First-principles data

We ran DFT-HSE06 on GaAuPt (No. 194) and found that its density of states within about 0.2 eV of the Fermi level is 0.292 states/eV per atom.
We ran DFT-r2SCAN on NiPdZn2 (No. 123) (remark: doubtful) and found that its density of states within about 0.2 eV of the Fermi level is 0.275 states/eV per atom and its mean Fermi velocity is 7.094 10⁵ m/s.
We ran HSE12+SOC on TaRuN2 (Pmma) and found that its density of states within about 0.2 eV of the Fermi level is 0.203 states/eV per atom.
When NbPt4 (I4/m) is calculated with LDA (VWN), the density of states within about 0.2 eV of the Fermi level is 1.047 states/eV per atom.
When L21 FeCo2Si (-2.4% strain applied along the [001] axis) is calculated with HSEsol, the density of states within about 0.2 eV of the Fermi level is 0.112 states/eV per atom, the spin polarisation near the Fermi level is 100 %, the largest spin moment on one atom is 3.286 μB, the energy relative to the unstrained cell is 5.871 meV/atom and the uniaxial stress, positive in tension is -6.903 GPa. As measured, unstrained FeCo2Si (L2_1 full Heusler, Fm-3m) has an ordered moment of 2.6 μB (for Fe, 300 K, XMCD at L2).
When SnZnTi2 (No. 119) is calculated with DFT-PBEsol, the density of states within about 0.2 eV of the Fermi level is 0.710 states/eV per atom, the mean Fermi velocity is 2.032 10⁵ m/s, the shear modulus (Hill average) is 39.51 GPa, the Young's modulus (Hill average) is 106.5 GPa, the elastic constant C11 is 156.3 GPa and the elastic constant C12 is 149.2 GPa.
When VTiS2Te2 (No. 187) (constrained to the TiMoS2Te2 lattice) is calculated with SCAN, the density of states within about 0.2 eV of the Fermi level is 0.553 states/eV per atom, the spin polarisation near the Fermi level is 25.98 % and the largest spin moment on one atom is 1.318 μB.
When Al2Cu4HfCa (No. 187) is calculated with DFT-PBEsol, the density of states within about 0.2 eV of the Fermi level is 0.459 states/eV per atom, the shear modulus (Hill average) is 49.62 GPa, the Young's modulus (Hill average) is 125.0 GPa, the elastic constant C11 is 194.7 GPa, the elastic constant C12 is 71.84 GPa and the elastic constant C13 is 47.04 GPa.